Calculated properties

r2SCAN gives CuCo₂BiO₄ (C2/m, monoclinic) (under 10 GPa pressure) (remark: doubtful) a DOS within ~0.2 eV of EF of 0.237 states/eV per atom. PBE predicts that AuCo₄InS₈ (F-43m, cubic) (under 4 GPa pressure) has a cell length a of 9.709 Å, a density of 5.835 g/cm3 and a mean nearest-neighbour distance of 2.273 Å. GFN1-xTB (tight binding) predicts that W₂SSe₃ (P3m1, trigonal) (-0.75% axial strain in the [1-100] direction) has an energy difference ΔE with respect to the unstrained lattice of 0.600 meV atom⁻¹ and a longitudinal stress in uniaxial tension (+) or compression (−) of -1.420 GPa. PBEsol predicts that beta-silver aluminum oxide (biaxially strained by +1.2% in the (010) plane) has a maximum distance from Ag to its first-shell neighbors of 2.496 Å and a strain along the (010) plane normal of -1.345 %. As measured, ZnGeN2 (Pna21) has a = 6.45, b = 5.462, c = 5.193 Å (ordered orthorhombic, wurtzite-derived, powder X-ray diffraction, on the paper's own axes). PBE gives beta-NaFeO2-type zinc germanium nitride a cell length a of 5.511 Å, a b-axis lattice constant of 6.496 Å, a lattice constant c of 5.249 Å, a density of 5.869 g/cm3, a mean nearest-neighbour distance of 1.919 Å and a shortest N–X distance (X in the first shell) of 1.873 Å. PBE gives Pt3Zn3AlSn (Amm2) a volume per atom of 16.0 Å³ per atom. WC predicts that HfSnO4 (Cmmm) has a minimum optical phonon frequency ω_min at the Γ point (imaginary modes negative) of 100.1 1/cm. GFN1-xTB (tight binding) predicts that SnSi7 (P-43m) (+0.5% uniaxial strain along [110]) has an energy difference ΔE with respect to the unstrained lattice of 0.180 meV atom⁻¹ and a longitudinal stress in uniaxial tension (+) or compression (−) of 0.522 GPa. PBE+D3(BJ) predicts that Sr₂OSe (R-3m, rhombohedral) has an electron effective mass of 0.43 m_0. Experimentally, WO3 (hexagonal, P6/mmm) has a band gap of 2.74 eV (nanostructure, UV-vis diffuse reflectance). r2SCAN gives hexagonal tungsten(VI) oxide (P6/mmm, hexagonal) (under 8 GPa pressure) a calculated Eg of 1.00 eV. revPBE gives TaVSe₅ (Pm, monoclinic) (remark: doubtful: it includes the strain energy of another functional's geometry) an enthalpy of formation of -0.45 eV atom⁻¹. revPBE gives Li2CuSb (F-43m) (+2% biaxial strain in the (001) plane, other dimensions held) (remark: without LO-TO splitting) a maximum zone-center phonon frequency (no LO-TO splitting) of 326 1/cm. PBEsol predicts that Pb2TiReO6 (Fm-3m) has a volume per atom of 12.2 Å³ per atom. SevenNet-0 (machine-learned potential) gives CaCuSe₂ (P4/mmm, tetragonal) a bulk modulus K of 49 GPa. SevenNet-l3i5 (machine-learned potential) gives Co₃Te₄ (Fd-3m, cubic) (biaxially strained by +3% in the (001) plane) a volume per atom of 21.8 Å³ per atom. PBEsol predicts that BaAg₂ZrTe₄ (Cmm2, orthorhombic) has a calculated Eg of 1.21 eV.